| crystal | space group | system | functional | remark | result | measured |
|---|---|---|---|---|---|---|
| GaFeMnMo | F$\bar{4}$3m | Ge-for-Ga substitution (Ge$_\text{Ga}$), 1 in 8 | MACE-MPA-0 (machine-learned potential) | - | substitution energy 0.3 eV | - |
| Sc$_5$Ge$_3$ | P6$_3$/mcm | Ta-for-Ge substitution (Ta$_\text{Ge}$), 1 in 12 | HSE | - | electronic density of states near the Fermi level (within about 0.4 eV) 0.453 states/eV per atom | - |
| CrB$_2$ | R$\bar{3}$m | (11$\bar{2}$0) slab, 5.8 Å film | GGA-PBEsol | - | E$_{surf}$ 3.6 J m-2 | - |
| Ta$_2$NiO$_6$ | P4$_2$/mnm | - | HISS | - | computed largest energy gap near the Fermi level 5.123 eV; computed ε(lowest unoccupied) − ε(highest occupied) 5.123 eV; largest single-site spin moment (m$_{max}$) 1.781 μ_B | ordered moment 1.6 μB (for Ni, 1.5 K, neutron powder diffraction) |
| ordered Bi$_2$Se$_{0.5}$Te$_{2.5}$ | C2/m | - | SevenNet-0 (machine-learned potential) | - | lowest q = 0 optical phonon frequency ν$_{opt}$ (minus sign if imaginary) 14.54 cm^-1 | - |
| IrFeV$_6$ | Pm$\bar{3}$ | neutral Fe-on-vanadium antisite (Fe$_\text{V}$), 32-atom cell, from the pure elements | r²SCAN | doubtful: the cells may be in different spin or electronic states, so their differences needn't come from the stated change | E$_f$ 0.5 eV | - |
| AgBS$_2$ | - | (001)-cut slab, about 9 Å thick (on the ordered crystal's own axes), with Se for the outermost S | TASK | - | ionization energy 6.2 eV | - |
| HfMnMgSe$_4$ | Imma | - | r²SCAN | doubtful: the average over energy may be far from the value at the Fermi level itself, and can even change the other way | electronic density of states near the Fermi level (within about 0.4 eV) 0.081 states/eV per atom | - |
| AlTi$_2$O$_5$ | Cmcm | (001) slab, 19.3 Å film | optPBE-vdW | - | work function φ 3.6 eV | - |
| InPdBa | C2/m | - | GGA-PBEsol | - | elastic-constant Debye temperature T$_D$ 161.0 K | - |
| Cu$_{13}$Ni$_2$ | P$\bar{1}$ | (010) slab, 10.7 Å film | r²SCAN | - | electronic density of states near the Fermi level (within about 0.2 eV) 0.395 states/eV per atom | - |
| Ir$_6$Zr$_2$HfSc$_3$ | Cmmm | - | GGA-PBEsol | - | electronic density of states near the Fermi level (within about 0.4 eV) 0.587 states/eV per atom; G$_{VRH}$ 75.89 GPa; isotropic Young's modulus in the Voigt–Reuss–Hill (VRH) scheme 200.8 GPa; largest normal-mode wavenumber at the simulation cell's Brillouin-zone center 292.2 cm^-1; ΔE$_{mix}$ vs. P4/mmm ScHfIr$_2$ and P4/mmm ScZrIr$_2$ 1.337 meV/atom; Poisson's ratio from the Hill-averaged bulk and shear moduli 0.323 | - |
| Hf8CN5 | P1 | O substituting for N (site 4 of 5), 1 in 10 | DFT-LDA | - | electronic density of states near the Fermi level (within about 0.4 eV) 0.456 states/eV per atom | - |
| SnHgLi$_2$S$_3$Te | Cm | - | SG4 | - | cell volume per atom 24 Å³/atom | - |
| Ge$_2$Te$_3$ | R$\bar{3}$m | - | r²SCAN | - | cell volume per atom 28 Å³/atom | - |
| ZnPt$_2$Rh | I4/mmm | - | PET-OMat-S (machine-learned potential) | - | cell volume per atom 15 Å³/atom | - |
| Sc6NiZn5 | Cmmm | neutral Sc vacancy (next to 1 Ni, 6 Sc and 7 Zn), 36-atom cell, from the pure elements | r²SCAN | - | E$_f$ 2.4 eV | - |
| Ba2PdAu6Si | R-3m | (11-20) surface, 9.9 Å film | r²SCAN | - | average distance from each atom to its closest neighbor 2.654 Å; separation of the film's two opposite outermost atomic planes 9.287 Å; shortest interatomic distance 2.387 Å | - |
| ordered InTe$_{0.5}$S$_{0.5}$ | R3m | 2D sheet, 1 layer | DFT-LDA | doubtful: it includes the strain energy of another functional's geometry | E$_f$ -0.3 eV atom⁻¹ | - |
| RhAsTe | P2$_1$3 | - | HSE | - | G$_{VRH}$ 90.19 GPa; isotropic Young's modulus in the Voigt–Reuss–Hill (VRH) scheme 221.8 GPa; C11 292.8 GPa; C12 58.54 GPa; C44 75.64 GPa; Poisson's ratio from the Hill-averaged bulk and shear moduli 0.230 | - |
| Hf$_2$N$_2$O | P2$_1$/m | (010) slab, 5.1 Å film | BEEF-vdW | - | electron affinity 2.9 eV | - |
| GaBPAs | R3m | neutral P monovacancy (V$_\text{P}$), under -1.2% of biaxial strain in the (0001) plane (on the ordered crystal's own axes), 28-atom cell | DFT-LDA | - | net μ$_{spin}$ per cell 0.917 μ_B; largest single-site spin moment (m$_{max}$) 0.096 μ_B | - |
| Nb$_2$MgS$_4$ | Pnnm | (001) slab, 5.0 Å film | DFT-LDA | - | work function φ 4.9 eV | - |
| Al$_3$Cu$_2$La | P6/mmm | Pd-for-Cu substitution (Pd$_\text{Cu}$), 1 in 18 | GGA-PBEsol | - | electronic density of states near the Fermi level (within about 0.4 eV) 0.332 states/eV per atom | - |
| chalcopyrite MgSiAs2 | I-42d | Sn substituting for Mg, 1 in 10 | HSE | - | computed largest energy gap near the Fermi level 1.020 eV; computed ε(lowest unoccupied) − ε(highest occupied) 0.210 eV | undoped MgSiAs2 (I-42d): band gap 1.83 eV |
| CdSe | Pmmn | S substituting for Se (site 1 of 2), 1 in 12 | SevenNet-0 (machine-learned potential) | - | substitution energy 0.0 eV | - |
| Sr4NiS6 | R-3c | - | r²SCAN | - | cell volume per atom 24 Å³/atom | - |
| ScIn4N5 | Cm | neutral N interstitial, 30-atom cell | r²SCAN | - | net μ$_{spin}$ per cell 1 μ_B; largest single-site spin moment (m$_{max}$) 0.308 μ_B | - |
| Zn$_2$LaMg$_2$ | I4/mmm | - | r²SCAN | - | electronic density of states near the Fermi level (within about 0.2 eV) 0.780 states/eV per atom | - |
| NiNbSi$_2$ | P4/nmm | (100) slab, 7.1 Å film | r²SCAN | - | work function φ 4.7 eV | - |
| ZnMoNb$_2$ | P4/mmm | - | GGA-PBEsol | - | cell volume per atom 16 Å³/atom | - |
| Au$_3$Sc | Pmmn | (001) slab, 5.0 Å film | PET-MAD-S 1.6 (machine-learned potential) | - | E$_{surf}$ 1.0 J m-2 | - |